First-principles data

| Crystal | Symmetry | Case | Method | Computed band-gap energy [eV] | experiment |
|---|---|---|---|---|---|
| SnS2 | P21/c | - | HSE06 | 3.13 | SnS2 (P-3m1): band gap = 2.28 eV (single crystal, XPS and inverse photoemission) |
| MnCo4Al2In | Pmmm | - | AM05 | 0.00 | - |
| C4H3F2N | Pbca | - | HSE06+D3(BJ) | 4.68 | - |
| SrFeRhAs2 | F222 | F222 order | r²SCAN | 0.00 | - |
| Pt3Al | Pm-3m | - | HSE06 | 0.00 | - |
| HfPt6Ag | Amm2 | - | r²SCAN | 0.00 | - |
| Sn5S3SeTe | R3m | - | r²SCAN | 0.28 | - |
| CoCuSn2 | P-3m1 | - | LDA | 0.00 | - |